DFT results

When ordered In2S1.5Te1.5 [C2/m] (on the lattice of Sb4S3Te3) is calculated with r²SCAN+D3(BJ), the mean distance to the nearest neighbour is 2.689 Å and the mean distance from the In site to its first shell of neighbours is 2.774 Å.
When K2W3O9 [P-3m1] (-0.5% uniaxial strain along [11-20]) is calculated with MACE-MPA-0 (machine-learned potential), the volume is 13.5 Å³ per atom.
We ran DFT (PBEsol) on CoNiSi2 [Pmc21] and found that its density of states within about 0.2 eV of the Fermi level is 0.349 states/eV per atom.
When BaTiO2S [Pm] (-2.4% uniaxial strain along [010], other dimensions held) is calculated with DFT (PBE), the hole mass (harmonic mean over directions) is 0.696 m_e, the energy relative to the unstrained cell is 5.213 meV/atom and the uniaxial stress, positive in tension is -3.640 GPa.
When ordered In0.4Ga0.4Al0.2N [C2221] (+1% uniaxial strain along [010], other dimensions held) is calculated with TASK, the mean electron mass is 0.16 electron masses.
When Hf3Nb2O10 [I4/mmm] (+1.2% biaxial strain in the (001) plane) is calculated with DFT (r2SCAN), the lattice constant a is 3.595 Å, the lattice constant c is 24.79 Å, the density is 9.136 g/cm³, the mean distance to the nearest neighbour is 2.179 Å, the shortest distance from O to its first shell of neighbours is 2.172 Å and the longest distance from O to its first shell of neighbours is 2.542 Å.
We ran DFT (PBEsol) on Fe4Co3Ni [Pmm2] (+2% biaxial strain in the (010) plane, other dimensions held) and found that its mean distance to the nearest neighbour is 2.470 Å, its shortest distance from Ni to its first shell of neighbours is 2.457 Å and its longest distance from Ni to its first shell of neighbours is 2.573 Å.
We ran DFT (PBE) on In2NSe [R-3m] and found that its energy of formation is 0.12 eV per atom.
When ordered Cd0.5Zn0.5O [P3m1] (at 5 GPa) is calculated with PET-OMat-S+D3(BJ) (machine-learned potential), the lowest optical phonon at the zone centre (negative if imaginary) is 56.29 cm⁻¹.
When MgTi2O4 [Fd-3m] (+1% biaxial strain in the (001) plane) is calculated with MACE-MPA-0 (machine-learned potential), the energy relative to the unstrained cell is 1.375 meV/atom and the mean in-plane stress, positive in tension is 1.966 GPa.
We ran DFT (PBEsol) on CuGaO2 [R3m] and found that its energy of formation is -1.09 eV per atom.
When MnPb [P213] is calculated with DFT-LDA, the net moment is 1.69 μB per atom.
When InMnO3 [P63/mmc] (-2.4% biaxial strain in the (0001) plane, other dimensions held) is calculated with DFT-LDA (remark: not the ground state), the net moment is 0.74 μB per atom.
When HfNiSi2 [Pmm2] is calculated with SCAN, the density of states within about 0.4 eV of the Fermi level is 0.376 states/eV per atom.
When LaLuSc2O6 [Pm] is calculated with DFT (r2SCAN), the mean electron mass is 1.40 electron masses.
When Sb3Al4P4As3 [R3m] is calculated with DFT (PBE), the density of states within about 0.4 eV of the Fermi level is 0.139 states/eV per atom.
We ran PBE+D4 on a sheet of Ga2Te3 (on the lattice of In2Te3) and found that its density of states within about 0.2 eV of the Fermi level is 0.750 states/eV per atom.
We ran hybrid DFT (HSE06) on spinel CdCr2S4 (-0.5% biaxial strain in the (001) plane) and found that its largest spin moment on one atom is 2.871 μB. In experiments on unstrained CdCr2S4 (normal cubic spinel, Fd-3m), the ordered moment is 3 μB (single crystal, for Cr, 2 K, SQUID magnetometry).
When Si2CGe [P-4m2] (+2% uniaxial strain along [110]) is calculated with GFN1-xTB (tight binding), the volume is 16.4 Å³ per atom.
When SiGe [I-4m2] is calculated with PBE+SOC, the volume is 17.2 Å³ per atom.
We ran DFT (PBEsol) on Cs2PbSnI6 [P4/mmm] (remark: doubtful: it includes the strain energy of another functional's geometry) and found that its energy of formation is -1.13 eV per atom.
When Sn3BrI5 [P3m1] (on the lattice of Ge3BrI5) is calculated with HSE06@PBE, the computed band gap is 1.84 eV.
We ran DFT (PBEsol) on Cd2MnZnTe4 [Cm] (+3% uniaxial strain along [100], other dimensions held) and found that its largest spin moment on one atom is 4.231 μB and its uniaxial stress, positive in tension is 2.028 GPa.
We ran DFT-LDA on CaMgFeH6 [F-43m] and found that its shear modulus (Hill average) is 54.75 GPa, its Young's modulus (Hill average) is 132.8 GPa, its elastic constant C11 is 162.9 GPa, its elastic constant C12 is 34.37 GPa and its elastic constant C44 is 49.18 GPa.
When Mg2GeO2Se2 [Cm] is calculated with DFT (PBEsol), the computed band gap is 0.63 eV.
We ran HSE03 on GaAl2BAs4 [Pm] and found that its computed smallest direct gap is 0.936 eV.
When CoFe [Pm-3m] is calculated with SCAN, the volume is 11.2 Å³ per atom. When it is measured, the volume is 11.66 Å³/atom (diffraction).
When Ti3CN2 [P-3m1] (+0.5% biaxial strain in the (0001) plane) is calculated with GFN1-xTB (tight binding) (remark: without LO-TO splitting), the top optical phonon is 494 cm⁻¹.
When ordered Ga0.5Sc0.5N [R3m] is calculated with DFT (PBE), the volume is 13.2 Å³ per atom.
When TaVSe5 [Pmm2] is calculated with DFT (PBE), the density is 4.307 g/cm³, the mean distance to the nearest neighbour is 2.342 Å, the lattice constant a is 4.541 Å, the lattice constant b is 15.20 Å, the lattice constant c is 7.004 Å and the mean distance from the Se site to its first shell of neighbours is 2.451 Å.
We ran PBE+U on YCoFeO4 [P-1] and found that its net moment is 0.00 μB per atom.
When ordered CoW0.5Mo0.5O4 [P2] (-2.4% uniaxial strain along [100]) is calculated with DFT (PBE), the computed band gap is 0.00 eV.